Computed values

crystal, space group, system, method, result, experiment
rutile germania, P4_2/mnm, -, r2SCAN, shear modulus 149 GPa; Young's modulus 373 GPa, "shear modulus 150.9 GPa (rutile, 293 K, Hill average of single-crystal elastic constants, ultrasonic pulse), Young's modulus 378 GPa (tetragonal, isotropic average)"
intermetallic MnZnBi, P2_1/m, -, r2SCAN, elongation of the equilibrium shape 1.01; flatness of the equilibrium shape 2.11; share of the equilibrium shape on its main form of face 47 %; mean surface energy of the equilibrium shape 0.484 J/m²; formation energy of a 5 nm particle 0.105 eV per atom; sphericity of the equilibrium shape 0.81, -
intermetallic Sc8FeCu2, C2/m, -, revTPSS, formation energy -0.12 eV per atom, -
Y2GaTe (yttrium gallium telluride), Cmcm, Vac_{Ga}^{0}, r2SCAN, change of the net moment by a vacancy 1.56 μB, -
LaSc15W16N48 (lanthanum scandium tungsten nitride), R3, -, r2SCANh, calculated band gap 2.33 eV, -
SZO, Pnma, -, r2SCAN+rVV10, formation energy -3.66 eV per atom, "formation enthalpy -1768 kJ/mol, or -3.664 eV/atom (orthorhombic perovskite, powder, 298.15 K, emf third-law analysis combined with binary oxide data)"
B2CS, P-4m2, -, r2SCAN+rVV10, density 3.11 g/cm³; cohesive energy 6.04 eV/atom, -
zinc molybdate, P-1, -, r2SCAN, magnetic moment 0.00 μB per atom, -